First-principles data

B19 AuCd [Pmma] | r2SCAN meta-GGA | electronic density of states near the Fermi level (within about 0.4 eV) 0.263 states/eV per atom
B2 NiAl [Pm-3m] | DFT (PBEsol) | electronic density of states near the Fermi level (within about 0.4 eV) 0.423 states/eV per atom | G_VRH 77.02 GPa | isotropic Young's modulus in the Voigt–Reuss–Hill (VRH) scheme 201.2 GPa | elastic modulus C11 224.6 GPa | elastic modulus C12 147.2 GPa | elastic modulus C44 121.8 GPa [experiment: shear modulus = 71.5 GPa (polycrystal, 295 K), Young's modulus = 184 GPa (single crystal, aggregate average of measured single-crystal constants), C11 = 212 GPa, C12 = 135.4 GPa (single crystal), C44 = 112.1 GPa (B2)]
Au [Fm-3m] | DFT (PBE) | electronic density of states near the Fermi level (within about 0.4 eV) 0.328 states/eV per atom
AgIr3 [Pm-3m] | DFT (PBE) | electronic density of states near the Fermi level (within about 0.4 eV) 1.474 states/eV per atom | ΔE_mix vs. Fm-3m Ir and Fm-3m Ag 481.6 meV atom⁻¹
BaSr [Pm-3m] | DFT (PBEsol) | electronic density of states near the Fermi level (within about 0.4 eV) 1.449 states/eV per atom | G_VRH 6.13 GPa | isotropic Young's modulus in the Voigt–Reuss–Hill (VRH) scheme 15.41 GPa | highest zone-center phonon frequency of the computed cell 93.39 cm⁻¹ | ΔE_mix vs. Im-3m Ba and Im-3m Sr 1.736 meV atom⁻¹ | Poisson's ratio from the Hill-averaged bulk and shear moduli 0.257
titanium niobium hydride Ti3NbH8 [Pm-3m] | DFT (PBEsol) | electronic density of states near the Fermi level (within about 0.4 eV) 0.443 states/eV per atom | G_VRH 9.29 GPa | isotropic Young's modulus in the Voigt–Reuss–Hill (VRH) scheme 27.33 GPa | highest zone-center phonon frequency of the computed cell 1403 cm⁻¹ | ΔH_mix relative to TiH2 (Fm-3m) and NbH2 (Fm-3m) 0.655 meV atom⁻¹ | Poisson's ratio from the Hill-averaged bulk and shear moduli 0.472
rock-salt TaC [Fm-3m] | r2SCAN meta-GGA (remark: doubtful) | electronic density of states near the Fermi level (within about 0.4 eV) 0.301 states/eV per atom
Sc-Pd compound ScPd [Pm-3m] | DFT (PBEsol) | electronic density of states near the Fermi level (within about 0.4 eV) 0.723 states/eV per atom | G_VRH 42.23 GPa | isotropic Young's modulus in the Voigt–Reuss–Hill (VRH) scheme 113.8 GPa | elastic modulus C11 168.9 GPa | elastic modulus C12 101.6 GPa | elastic modulus C44 49.14 GPa
rock-salt ZrN | r2SCAN meta-GGA | electronic density of states near the Fermi level (within about 0.4 eV) 0.322 states/eV per atom | free-carrier plasma energy averaged over all directions 8.915 eV | direction-averaged ρλ 6.664 10⁻¹⁶ Ω m² [experiment: ZrN (Fm-3m): plasma energy = 8.08 eV (film, Drude-Lorentz fit to a published dielectric function)]
Li [Fm-3m] | r2SCAN meta-GGA | electronic density of states near the Fermi level (within about 0.4 eV) 0.476 states/eV per atom
L12 Cu3Pd [Pm-3m] | DFT (PBEsol) | electronic density of states near the Fermi level (within about 0.4 eV) 0.363 states/eV per atom | G_VRH 57.61 GPa | isotropic Young's modulus in the Voigt–Reuss–Hill (VRH) scheme 155.9 GPa | highest zone-center phonon frequency of the computed cell 250.0 cm⁻¹ | ΔE_mix vs. Fm-3m Pd and Fm-3m Cu -100.1 meV atom⁻¹ | Poisson's ratio from the Hill-averaged bulk and shear moduli 0.353
L10 CuPd [P4/mmm] | WC (remark: doubtful) | electronic density of states near the Fermi level (within about 0.4 eV) 0.648 states/eV per atom
face-centered cubic Pt | DFT (PBEsol) | electronic density of states near the Fermi level (within about 0.4 eV) 1.494 states/eV per atom | G_VRH 66.07 GPa | isotropic Young's modulus in the Voigt–Reuss–Hill (VRH) scheme 184.2 GPa | elastic modulus C11 360.3 GPa | elastic modulus C12 254.9 GPa | elastic modulus C44 76.84 GPa [experiment: shear modulus = 64 GPa (fcc), Young's modulus = 168 GPa (fcc), C11 = 347 GPa (cubic, single crystal, 298 K), C12 = 245.8 GPa (single crystal, 300 K, inelastic X-ray scattering), C44 = 76.5 GPa (fcc)]
rock-salt HfN [Fm-3m] | DFT (PBEsol) | electronic density of states near the Fermi level (within about 0.4 eV) 0.298 states/eV per atom | free-carrier plasma energy averaged over all directions 9.319 eV | direction-averaged ρλ 6.507 10⁻¹⁶ Ω m² [experiment: HfN (Fm-3m): plasma energy = 8.01 eV (film, 295 K, Drude-Lorentz fit to published optical spectra)]
fcc Ag | DFT (PBE) | electronic density of states near the Fermi level (within about 0.4 eV) 0.277 states/eV per atom
ordered La3Al0.5In0.5N [Fm-3m] | DFT (PBE) | electronic density of states near the Fermi level (within about 0.4 eV) 0.578 states/eV per atom | G_VRH 42.68 GPa | isotropic Young's modulus in the Voigt–Reuss–Hill (VRH) scheme 105.4 GPa | highest zone-center phonon frequency of the computed cell 326.3 cm⁻¹ | Poisson's ratio from the Hill-averaged bulk and shear moduli 0.235 | polycrystalline longitudinal sound velocity 4.457 km/s
Be2ZnCu3 [P-3m1] | DFT (PBEsol) | electronic density of states near the Fermi level (within about 0.4 eV) 0.237 states/eV per atom | G_VRH 58.40 GPa | isotropic Young's modulus in the Voigt–Reuss–Hill (VRH) scheme 154.8 GPa | highest zone-center phonon frequency of the computed cell 417.9 cm⁻¹ | ΔH_mix relative to BeCu (Pm-3m) and ZnCu (Pm-3m) 47.70 meV atom⁻¹ | Poisson's ratio from the Hill-averaged bulk and shear moduli 0.326
Nb [Im-3m] | r2SCAN meta-GGA | electronic density of states near the Fermi level (within about 0.4 eV) 1.296 states/eV per atom
L12 Pt3Sn [Pm-3m] | DFT-LDA | electronic density of states near the Fermi level (within about 0.4 eV) 0.339 states/eV per atom
ordered Mo0.5W0.5C [Pmm2], 1:1 superlattice | DFT (PBEsol) | electronic density of states near the Fermi level (within about 0.4 eV) 0.190 states/eV per atom | free-carrier plasma energy averaged over all directions 3.773 eV | direction-averaged ρλ 19.66 10⁻¹⁶ Ω m²
Zn-Cu compound ZnCu [R-3m] | WC | electronic density of states near the Fermi level (within about 0.4 eV) 0.240 states/eV per atom
C15 Au2Bi | r2SCAN meta-GGA | electronic density of states near the Fermi level (within about 0.4 eV) 0.245 states/eV per atom
Zr-Sc-Ru compound ZrScRu2 [P4/mmm] | SCAN | electronic density of states near the Fermi level (within about 0.4 eV) 0.441 states/eV per atom
HfZr3C4 [Pm-3m] | DFT (PBEsol) | electronic density of states near the Fermi level (within about 0.4 eV) 0.155 states/eV per atom | G_VRH 175.9 GPa | isotropic Young's modulus in the Voigt–Reuss–Hill (VRH) scheme 424.6 GPa | highest zone-center phonon frequency of the computed cell 554.2 cm⁻¹ | ΔH_mix relative to ZrC (Fm-3m) and HfC (Fm-3m) 3.411 meV atom⁻¹ | Poisson's ratio from the Hill-averaged bulk and shear moduli 0.207
ordered YSe0.75S0.25 [Pm-3m] | DFT-LDA | electronic density of states near the Fermi level (within about 0.4 eV) 0.439 states/eV per atom | G_VRH 39.75 GPa | isotropic Young's modulus in the Voigt–Reuss–Hill (VRH) scheme 105.0 GPa | highest zone-center phonon frequency of the computed cell 252.8 cm⁻¹ | ΔH_mix relative to YS (Fm-3m) and YSe (Fm-3m) 18.06 meV atom⁻¹ | Poisson's ratio from the Hill-averaged bulk and shear moduli 0.321
Cr-Mo compound CrMo [Pm-3m] | LAK | electronic density of states near the Fermi level (within about 0.4 eV) 0.568 states/eV per atom | ΔE_mix vs. Im-3m Cr and Im-3m Mo 46.06 meV atom⁻¹
magnesium titanium boride MgTiB4 [Pmmm] | r2SCAN meta-GGA | electronic density of states near the Fermi level (within about 0.4 eV) 0.244 states/eV per atom
bcc Mo | r2SCAN meta-GGA | electronic density of states near the Fermi level (within about 0.4 eV) 0.590 states/eV per atom
yttrium hafnium boride Y2HfB6 [R-3m] | DFT (PBEsol) | electronic density of states near the Fermi level (within about 0.4 eV) 0.266 states/eV per atom | G_VRH 191.8 GPa | isotropic Young's modulus in the Voigt–Reuss–Hill (VRH) scheme 436.1 GPa | highest zone-center phonon frequency of the computed cell 753.1 cm⁻¹ | ΔH_mix relative to YB2 (P6/mmm) and HfB2 (P6/mmm) 33.10 meV atom⁻¹ | Poisson's ratio from the Hill-averaged bulk and shear moduli 0.137
Rh [Fm-3m] | DFT (PBEsol) | electronic density of states near the Fermi level (within about 0.4 eV) 1.357 states/eV per atom | G_VRH 174.4 GPa | isotropic Young's modulus in the Voigt–Reuss–Hill (VRH) scheme 437.7 GPa | elastic modulus C11 473.1 GPa | elastic modulus C12 209.5 GPa | elastic modulus C44 210.5 GPa [experiment: shear modulus = 147 GPa (fcc), Young's modulus = 386 GPa (fcc), C11 = 412.6 GPa (single crystal, 300 K), C12 = 194 GPa (fcc, 300 K), C44 = 184.1 GPa (single crystal, 300 K)]
rock-salt LaSe [Fm-3m] | DFT (PBEsol) | electronic density of states near the Fermi level (within about 0.4 eV) 0.587 states/eV per atom | G_VRH 35.53 GPa | isotropic Young's modulus in the Voigt–Reuss–Hill (VRH) scheme 92.58 GPa | elastic modulus C11 199.9 GPa | elastic modulus C12 17.37 GPa | elastic modulus C44 16.56 GPa
Al-Ir compound Al2Ir [P4/mmm] | DFT (PBEsol) | electronic density of states near the Fermi level (within about 0.4 eV) 0.324 states/eV per atom | G_VRH 77.72 GPa | isotropic Young's modulus in the Voigt–Reuss–Hill (VRH) scheme 199.8 GPa | highest zone-center phonon frequency of the computed cell 395.6 cm⁻¹ | Poisson's ratio from the Hill-averaged bulk and shear moduli 0.286 | polycrystalline longitudinal sound velocity 5.664 km/s